Crystal; Symmetry; Method; Remark; ΔEf [eV/atom]; measured
Ta2FeCuO7; C2; TPSS; doubtful: it includes the strain energy of another functional's geometry; -2.00; -
Hg2Co6Tm3; Im-3m; PBE; -; -0.06; -
VGeGa; Fdd2; PBEsol; -; -0.25; -
PdFeZrSi2; I-4m2; PBEsol; doubtful: it includes the strain energy of another functional's geometry; -0.75; -
Sn2GeSi; Pm; PBE+D3; -; 0.11; -
D022-Ga3Ti; I4/mmm; MS2; doubtful: it includes the strain energy of another functional's geometry; -0.46; -
Sn2Au2CoIn; Immm; PBEsol; -; -0.01; -
FeRu; Cmmm; LDA; -; 0.35; -
Al4GaAs4P; R3m; PBEsol; -; -0.43; -
W3Hf2N5; I4/mmm; LDA; -; -1.25; -
ScInAl4N6; Cm; revPBE; doubtful: it includes the strain energy of another functional's geometry; -1.19; -
cubic ZnS; -; revPBE; doubtful: it includes the strain energy of another functional's geometry; -0.78; formation enthalpy -206 kJ/mol (298 K, thermochemical tables)